Calculated properties

optB88-vdW run on Ba2GdInSe5 (space group Cmc2_1, no. 36) finished: unit-cell edge length a = 4.313 Å, unit cell dimension b = 18.947 Å, unit-cell parameter c = 13.355 Å; vs experiment: a = 4.269, b = 18.79, c = 13.269 Å (153 K, diffraction, on the paper's own axes)
LAK run on Ga4SnSe7 (space group Pc, no. 7) finished: unit-cell edge length a = 7.774 Å, unit cell dimension b = 6.829 Å, unit-cell parameter c = 13.365 Å, crystallographic angle β = 106.13 °; vs experiment: a = 7.577, b = 6.666, c = 13.023 Å (293 K, X-ray diffraction, on the paper's own axes)
GGA-PBE run on Sr2SnS3F2 (space group Pnma, no. 62) finished: unit-cell edge length a = 6.012 Å, unit cell dimension b = 19.099 Å, unit-cell parameter c = 6.031 Å; vs experiment: a = 5.936, b = 18.842, c = 5.949 Å (diffraction, on the paper's own axes)
AM05 run on HfRh (space group Pm-3m, no. 221) finished: unit-cell edge length a = 3.226 Å; vs experiment: a = 3.227 Å (CsCl type, X-ray diffraction)
r²SCAN+D4 run on MnGa4 (space group Im-3m, no. 229) finished: unit-cell edge length a = 5.543 Å; vs experiment: a = 5.596 Å (cubic PtHg4 type, 300 K, powder X-ray diffraction)
LAK run on matlockite-type BaClF (space group P4/nmm, no. 129) finished: unit-cell edge length a = 4.431 Å, unit-cell parameter c = 7.273 Å; vs experiment: a = 4.416, c = 7.248 Å (diffraction)
GGA-PBEsol run on dolomite CaMg(CO3)2 (space group R-3, no. 148) finished: unit-cell edge length a = 4.812 Å, unit-cell parameter c = 15.891 Å; vs experiment: a = 4.803, c = 15.984 Å (diffraction)
GGA-PBE run on MnPS3 (space group C2/m, no. 12) finished: unit-cell edge length a = 6.060 Å, unit cell dimension b = 10.498 Å, unit-cell parameter c = 7.739 Å, crystallographic angle β = 105.29 °; vs experiment: a = 6.077, b = 10.55, c = 6.805 Å (monoclinic layered, powder XRD, on the paper's own axes)
r²SCAN run on D022 VAl3 (space group I4/mmm) finished: unit-cell edge length a = 3.742 Å, unit-cell parameter c = 8.234 Å; vs experiment: a = 3.78, c = 8.33 Å (D0_22)
HSE06+D3 run on Na3Sn2ClF6 (space group R-3c, no. 167) finished: unit-cell edge length a = 5.656 Å, unit-cell parameter c = 42.400 Å; vs experiment: a = 5.741, c = 43.503 Å (296 K, X-ray diffraction)
OFR2 run on 2H-MoSe2 finished: unit-cell edge length a = 3.294 Å, unit-cell parameter c = 13.275 Å; vs experiment: a = 3.285, c = 12.921 Å (2H, XRD)
RPBE run on fcc Cs finished: unit-cell edge length a = 8.086 Å
r²SCAN0 run on B1 RbF finished: unit-cell edge length a = 5.613 Å; vs experiment: a = 5.652 Å (fcc, 298 K)
RPBE run on CsCuS6 (space group P-1) (remark: it relaxed far from the starting structure) finished: unit-cell edge length a = 8.273 Å, unit cell dimension b = 12.331 Å, unit-cell parameter c = 11.716 Å, lattice angle α = 74.90 °, crystallographic angle β = 81.18 °, unit-cell parameter γ = 77.54 °
GGA-PBEsol run on CaZn2N2 (space group P-3m1, no. 164) finished: unit-cell edge length a = 3.424 Å, unit-cell parameter c = 5.942 Å; vs experiment: a = 3.464, c = 6.01 Å (powder X-ray diffraction)
r²SCAN run on K2Si4O9 wadeite finished: unit-cell edge length a = 6.611 Å, unit-cell parameter c = 9.513 Å; vs experiment: a = 6.612, c = 9.51 Å (high-pressure phase K2SiSi3O9)
r²SCAN+D4 run on GdAgGe (space group P-62m, no. 189) finished: unit-cell edge length a = 7.162 Å, unit-cell parameter c = 4.227 Å; vs experiment: a = 7.154, c = 4.237 Å (single crystal, single-crystal X-ray diffraction)
r²SCAN+rVV10 run on Heusler Ni2NbGa (space group Fm-3m) finished: unit-cell edge length a = 5.916 Å; vs experiment: a = 5.958 Å (Cu2MnAl type)
GGA-PBEsol run on CsDyZnTe3 (space group Cmcm, no. 63) finished: unit-cell edge length a = 4.342 Å, unit cell dimension b = 16.784 Å, unit-cell parameter c = 11.488 Å; vs experiment: a = 4.384, b = 16.709, c = 11.619 Å (153 K, diffraction, on the paper's own axes)
vdW-DF2 run on Cr2SiO4 (space group Fddd, no. 70) finished: unit-cell edge length a = 5.838 Å, unit cell dimension b = 10.096 Å, unit-cell parameter c = 11.200 Å; vs experiment: a = 5.7, b = 9.585, c = 11.165 Å (diffraction, on the paper's own axes)
vdW-DF3-opt2 run on KCu4AsS4 (space group P2_1, no. 4) finished: unit-cell edge length a = 6.479 Å, unit cell dimension b = 6.367 Å, unit-cell parameter c = 9.533 Å, crystallographic angle β = 102.37 °
RPBE run on L12 TaRh3 (space group Pm-3m, no. 221) finished: unit-cell edge length a = 3.913 Å; vs experiment: a = 3.86 Å (L1_2)
r²SCAN+D4 run on NaYTe4O10 (space group P4_2/nbc, no. 133) finished: unit-cell edge length a = 8.934 Å, unit-cell parameter c = 13.377 Å; vs experiment: a = 8.934, c = 13.485 Å (298 K, diffraction)
DFT-LDA run on delta-VN finished: unit-cell edge length a = 4.042 Å; vs experiment: a = 4.134 Å (NaCl type)